When a (110)-oriented orthorhombic RuWO₅ surface in Amm2, No. 38 (t_film = 5.4 Å) is calculated with TM, the electron affinity (EA) is 5.9 eV.
When Cd substituting for Zn (next to 4 Te) in HgZnSeTe in P-4m2 (1 in 8) is calculated with r²SCAN0+SOC, the theoretical max. energy gap near EF is 1.370 eV and the theoretical HOMO-LUMO gap is 1.370 eV.
When tetragonal YZn₂Al₂ in I4/mmm, No. 139 is calculated with r²SCAN+D3(BJ), the electronic DOS in a window of about ±0.4 eV centered on the Fermi energy is 0.256 states/eV per atom.
We ran vdW-DF on monoclinic Cu₂VSeS₃ in Cm, No. 8 and found that its electronic DOS in a window of about ±0.4 eV centered on the Fermi energy is 0.578 states/eV per atom.
When a Mo_Zr[0] center (site 2 of 2) in hexagonal Zr₃Nb₂MoN₆ in P6̄m2, No. 187 (48 atoms per supercell) is calculated with r²SCAN+SOC, the electronic DOS in a window of about ±0.4 eV centered on the Fermi energy is 0.397 states/eV per atom.
We ran r2SCAN on a (101̄0)-oriented hexagonal Cu₁₁Al surface in P6̄2m, No. 189 (t_film = 11.4 Å) and found that its vacuum work function is 4.4 eV.
We ran HSE06 on monoclinic RbInP in C2/m, No. 12 and found that its theoretical electronic band gap is 1.1 eV.
We ran HSE06 on a (0001)-oriented hexagonal MnNi₃ surface in P6₃/mmc, No. 194 (t_film = 4.0 Å) and found that its magnetic moment is 1.7 μB per atom.
When a (101̄1)-oriented trigonal CaZn₂Bi₂ surface in P3̄m1, No. 164 (t_film = 7.0 Å) is calculated with r2SCAN, the surface energy σ is 0.3 J m⁻².
When monoclinic Ru₂PdNiSi₄ in Pm, No. 6 is calculated with HSE06, the mean atomic volume is 13 Å^3/atom.
When B19 WIr in Pmma, No. 51 is calculated with r2SCAN, the electronic DOS in a window of about ±0.2 eV centered on the Fermi energy is 0.592 states/eV per atom and the avg. Fermi velocity vF is 6.028 10⁵ m/s.
We ran evGW0@r²SCAN on monoclinic MgZn₅SSe₅ in Cm, No. 8 and found that its theoretical max. energy gap near EF is 2.927 eV and its theoretical HOMO-LUMO gap is 2.927 eV.
When cubic MgAgSn in F4̄3m, No. 216 is calculated with LAK, the electronic DOS in a window of about ±0.4 eV centered on the Fermi energy is 0.343 states/eV per atom.
When orthorhombic TiV₂Mn in Immm, No. 71 is calculated with PBEsol+DMFT, the maximum long-time d-shell magnetic moment in the paramagnetic phase is 0.247 Bohr magnetons, the largest unscreened (instantaneous) d-shell local moment is 1.907 Bohr magnetons and the m*/m_band is 1.287.
We ran r2SCAN on an Os_Fe center in tetragonal Mn₃FeAl₄ in P4/mmm, No. 123 (substitution level 1/4) (remark: doubtful: it includes the strain energy of another functional's geometry) and found that its substitution energy is -0.4 eV.
We ran PET-MAD-S 1.6 (machine-learned potential) on orthorhombic Sr₃Pd₆Sn₃As₂P in Fmm2, No. 42 and found that its formation energy from the elements is -0.8 eV per atom.
When a (001)-oriented orthorhombic Nb₆Mn₅Ru surface in Immm, No. 71 (t_film = 6.5 Å) is calculated with HISS, the electronic DOS in a window of about ±0.2 eV centered on the Fermi energy is 0.462 states/eV per atom, the degree of spin polarisation around EF is -11.44 % and the maximum atom-resolved spin moment is 3.820 Bohr magnetons.
When a neutral Si-on-Co antisite (6-fold site) in Zr4Co7Ge3Si3 in R3m (34-atom cell) is calculated with optPBE-vdW, the electronic DOS in a window of about ±0.4 eV centered on the Fermi energy is 0.653 states/eV per atom.
When hexagonal americium trichloride in P6₃/m, No. 176 is calculated with HSE06 (remark: doubtful), the theoretical electronic band gap is 2.3 eV.
When a (001)-oriented film of La₈PdSn₂ (roughly 13 angstroms thick, using the ordered phase's crystallographic axes, outermost lanthanum atoms replaced by lutetium) is calculated with rMS-RPBEl, the electronic DOS in a window of about ±0.2 eV centered on the Fermi energy is 0.949 states/eV per atom.
We ran HSE06 on a (010)-oriented orthorhombic CsRbTlBi surface in Imm2, No. 44 (t_film = 15.7 Å) and found that its theoretical electronic band gap is 0.3 eV.
As measured, In2S3 (beta, tetragonal, I41/amd) has a band gap of 2.0 eV (single crystal, optical absorption). When rhombohedral indium sulphide in R3̄c, No. 167 is calculated with HSE06, the theoretical max. energy gap near EF is 1.425 eV and the theoretical HOMO-LUMO gap is 1.425 eV.
We ran HSE12s on orthorhombic TaNiPdAu in F222, No. 22 and found that its theoretical electronic band gap is 0.0 eV.
We ran r²SCAN-L on a Ce_Ta center (site 1 of 2) in triclinic bismuth orthotantalate in P1̄, No. 2 (substitution level 1/4) (remark: doubtful: it includes the strain energy of another functional's geometry) and found that its substitution energy is 1.5 eV.